{"formula": "Cu₂GePbS₂Se₂", "sg": "C2", "xc": "LDA", "remark": "doubtful: it includes the strain energy of another functional's geometry", "E_f [eV atom⁻¹]": -0.29}
{"formula": "Ni₂Si₂V", "sg": "I4/mmm", "xc": "r2SCAN+SOC", "magnetization M [μ_B/atom]": 0.22}
{"formula": "Cs3NaO8", "sg": "C2/m", "xc": "PBEsol", "calculated E_gap [eV]": 0.00}
{"formula": "Cu₂MgO₂Se₂Sr₂", "sg": "I4/mmm", "xc": "HSE06", "remark": "doubtful: it includes the strain energy of another functional's geometry", "E_f [eV atom⁻¹]": -1.83}
{"formula": "AsLa₂O₈P", "sg": "I-4", "case": "+2% uniaxial strain along [100]", "xc": "HSE06", "c-axis lattice parameter [Å]": 11.81, "ρ_calc [g cm⁻³]": 5.497, "mean nearest-neighbour (NN) spacing [Å]": 1.762, "shortest bond length from P to its first coordination sphere [Å]": 1.548, "maximum first-shell bond length around phosphorus [Å]": 1.548, "mean ε_trans [%]": -0.759}
{"formula": "BaCu₂F₂Se₂Sr", "sg": "P4mm", "xc": "PBEsol", "median optical transition energy [eV]": 5.139}
{"formula": "thortveitite-type magnesium diarsenate", "case": "+1% uniaxial strain along [010]", "xc": "PET-OMat-S (machine-learned potential)", "V/N [Å³/atom]": 12.4, "expt.": "unstrained Mg2As2O7 (C2/m): volume 11.77 Å³/atom (diffraction)"}
{"formula": "Ge₅Se₄Te", "sg": "C2/m", "case": "at 3 GPa", "xc": "PBEsol", "V/N [Å³/atom]": 21.3}
{"formula": "C₂H₄N₄", "sg": "P2₁/c", "xc": "rVV10", "harmonic average of the effective mass of holes over crystal directions [m_e]": 5.138}
{"formula": "Ge₃SSe₂", "sg": "Amm2", "case": "+1.6% biaxial strain in the (001) plane, other dimensions held", "xc": "r2SCAN-L", "near-Fermi-level density of states (DOS, window half-width ≈ 0.2 eV) [states/eV per atom]": 0.061}
{"formula": "LaPdSn₂", "sg": "P4/nmm", "xc": "r2SCAN", "calculated E_gap [eV]": 0.00}
{"formula": "pyrite-type platinum dinitride", "case": "+1.6% biaxial strain in the (001) plane, other dimensions held", "xc": "LDA", "remark": "doubtful", "me* [m_e]": 0.75}
{"formula": "GeHg₂Te₄", "sg": "I-4", "case": "-3% biaxial strain in the (100) plane", "xc": "r2SCAN", "calculated smallest direct gap [eV]": 0.305, "expt.": "unstrained GeHg2Te4 (I-4): band gap 0.4 eV (polycrystal, Goldsmid-Sharp estimate from the measured Seebeck maximum)"}
{"formula": "GdPd₂Si₂", "sg": "I4/mmm", "case": "-4.5% uniaxial strain along [001]", "xc": "HSE03", "calculated E_gap [eV]": 0.00}
{"formula": "Bi₂TeZn", "sg": "R3m", "case": "on the lattice of ZnSb2Te", "xc": "PET-OMAD-S+D3(BJ) (machine-learned potential)", "elastic stiffness c44 [GPa]": 9.10, "ν (Hill average)": 0.404}
{"formula": "Co₃FeZn₄", "sg": "P4/mmm", "case": "+3% biaxial strain in the (001) plane", "xc": "SevenNet-0 (machine-learned potential)", "ΔE vs. the undeformed cell [meV/atom]": 8.116, "direction-averaged in-plane stress σip (positive for tension) [GPa]": 2.718}